DFT results

Within DFT-PBEsol, a two-dimensional structure of Fe2SeTe (remark: doubtful) is found to have a ΔHf of -0.13 eV atom⁻¹.

Within DFT-r2SCAN, hexagonal Ag-Mg compound Ag7Mg in P-6m2, No. 187 (constrained to the Li7Mg lattice) is found to have an electronic density of states near the Fermi level (within about 0.2 eV) of 0.334 states/eV per atom.

When unstrained AlCuS2 (chalcopyrite, I-42d) is measured, the band gap is 3.49 eV (direct). Within PBE+D3(BJ), chalcopyrite AlCuS2 in I-42d, No. 122 (+1.5% strain applied along the [100] axis) is found to have a theoretical energy gap of 1.48 eV.

Hf5ZrN6 in C2/m (-3% biaxial strain in the (001) plane) was studied in DFT-PBEsol, where its cell length a equals 5.347 Å, its b-axis length equals 9.267 Å, its c equals 5.626 Å, its density ρ equals 13.40 g/cm3, its average distance from each atom to its closest neighbor equals 2.207 Å and its minimum first-shell coordination distance d_min of Zr equals 2.257 Å.

Within rigid-ion Morse (force field), orthorhombic magnesium zinc oxide (MgZn2O3) in Imm2, No. 44 (shear strain of +5.4% between the [001] and [100] directions) is found to have a strain energy Es of 6.959 meV atom⁻¹ and a shear stress of 3.511 GPa.

orthorhombic Pd-Ni compound PdNi2 in Immm, No. 71 (ferromagnetic order) was studied in DFT-PBEsol, where its electronic density of states near the Fermi level (within about 0.4 eV) equals 1.542 states/eV per atom, its spin polarisation of the electronic states near the Fermi level equals -67.98 % and its largest on-site spin moment equals 0.745 μB.

Within DFT-r2SCAN, NbCrN2 in P-6m2 is found to have a density ρ of 7.458 g/cm3, an average distance from each atom to its closest neighbor of 2.110 Å, a cell length a of 2.863 Å, a c of 5.424 Å and a mean bond length between the Cr site and its 6 nearest neighbours of 2.081 Å.

Experiment gives SiC (P63mc) a formation enthalpy of -66.6 kJ/mol, or -0.345 eV/atom (4H). 4H-SiC in P63mc (started as P63mc (form 2)) was studied in PET-OMat-S (machine-learned potential) (remark: doubtful: it includes the strain energy of another functional's geometry), where its ΔHf equals -0.26 eV atom⁻¹.

Experiment gives NbO2 (I) a formation enthalpy of -794.96 kJ/mol (single crystal, 298.15 K, oxygen bomb calorimetry). Within rSCAN, tetragonal niobium oxide (NbO2) in I41/amd, No. 141 (remark: doubtful: it includes the strain energy of another functional's geometry) is found to have a ΔHf of -2.79 eV atom⁻¹.

Within DFT-PBE, hexagonal C2HfN2Nb3 in P-6m2, No. 187 is found to have an electronic density of states near the Fermi level (within about 0.2 eV) of 0.347 states/eV per atom, a polycrystalline shear modulus in the Voigt-Reuss-Hill approximation of 142.4 GPa, an isotropic Young's modulus in the Voigt–Reuss–Hill (VRH) scheme of 366.6 GPa, an elastic stiffness c11 of 534.8 GPa, an elastic stiffness c12 of 174.2 GPa and an elastic stiffness c13 of 142.9 GPa.

Within HSE06@PBE, monoclinic tin cadmium oxide (SnCdO2) in P21/m, No. 11 is found to have a theoretical lowest direct bandgap of 1.571 eV.

Experimentally, unstrained Cu2O (Pn-3m) has a volume of 12.96 Å³/atom (diffraction). Within DFT-PBEsol, Cu2O in Pn-3m (-3% uniaxial strain along [111]) is found to have an average volume per atom of 12.8 Å3/atom.

Within DFT-PBEsol, trigonal CdS2Se2Zn3 in P3m1, No. 156 is found to have a cell length a of 3.944 Å, a c of 13.14 Å, a density ρ of 4.977 g/cm3 and an average distance from each atom to its closest neighbor of 2.395 Å.

Within PBE+D3(BJ), hexagonal In2SSe in P-6m2, No. 187 (remark: without LO-TO splitting) is found to have a highest Γ-point phonon frequency of 275 cm^-1.

orthorhombic magnesium cadmium mercury selenide (MgCd2HgSe4) in Amm2, No. 38 was studied in PET-MAD-S 1.6 (machine-learned potential), where its lowest optical phonon frequency at Γ (imaginary shown as negative) equals 22.37 cm^-1.

NbMoN2 in P-3m1 (-1.5% biaxial strain in the (0001) plane) was studied in DFT-PBEsol, where its electronic density of states near the Fermi level (within about 0.2 eV) equals 0.442 states/eV per atom, its strain energy Es equals 10.78 meV atom⁻¹ and its ⟨σ∥⟩ (tension positive) equals -10.95 GPa.